Simulation summary

With r2SCAN+rVV10, we obtain for zinc-blende HgSe (F4̄3m, No. 216) an elongation of the equilibrium morphology of 1, a flatness of the Wulff construction of 1, an area fraction of the dominant facet family in the Wulff shape of 54 %, an average surface energy γ_avg of the Wulff particle of 0.28 J/m2, a 5 nm particle formation energy of -0.164 eV/atom and a Wadell sphericity of the Wulff polyhedron of 0.94.

With DFT (r2SCAN), we obtain for Bi3IrO7 (Cmcm) a density of 10.03 g cm⁻³, an energy relative to the most stable decomposition products of 32 meV per atom, an atomization energy per atom of 4.22 eV/atom and a N(E_F) of 0.26 per eV per atom.

With r2SCAN+rVV10, we obtain for monoclinic CdHCl₃ (P2₁/m, No. 11) a calculated band gap of 4.26 eV.

Calculations on cubic In₅AgO₈ (F4̄3m, No. 216) with r2SCAN+rVV10 yield an incompressibility of 146 GPa.

With r2SCAN+U+rVV10, we obtain for monoclinic CrAlO₃ (P2₁/m, No. 11) a calculated direct band gap of 3.11 eV.

Calculations on the rosiaite-type CaSb₂O₆ (0001) surface with DFT (r2SCAN) (remark: may be polar) yield an E_surf of 2.23 J/m2.

Calculations on orthorhombic Na₂SiO₃ (Cmc2₁, No. 36) with DFT (r2SCAN) yield a depth of the in-gap state of the self-trapped hole of 2.14 eV, a hole self-trapping energy of 0.85 eV and an O-centered hole polaron level depth of 2.14 eV.

With DFT-PBEsol, we obtain for triclinic MoTi₇Ca₃₂N₃₂ (P1, No. 1) a density of 3.23 g cm⁻³, an energy relative to the most stable decomposition products of 7 meV per atom and a N(E_F) of 0.12 per eV per atom.

Calculations on rhombohedral InGeSe (R3̄m, No. 166) with r2SCAN+rVV10 yield an E_b (hydrogenic donor) of 6.2 meV, an effective Bohr radius of a hydrogenic donor of 101.6 angstrom and an effective static dielectric constant seen by a point charge of 11.4.

Calculations on silver in an interstitial position (Agᵢ) in monoclinic Ta₃YN₆ (P2₁/m, No. 11) with DFT (r2SCAN) (remark: may include the filling of a band, with the framework broken) yield an E_b of one added Ag atom of -4.81 eV.

With DFT (r2SCAN), we obtain for orthorhombic Mn₂Ca₃O₇ (Cmc2₁, No. 36) a calculated direct band gap of 1.45 eV. Measurements on it find a band gap of 1.29 eV (polycrystal, 295 K, diffuse reflectance).

With DFT-PBEsol, we obtain for the tetragonal YB₂C₂ (112) surface (P4/mbm, No. 127) an E_surf of 1.97 J/m2.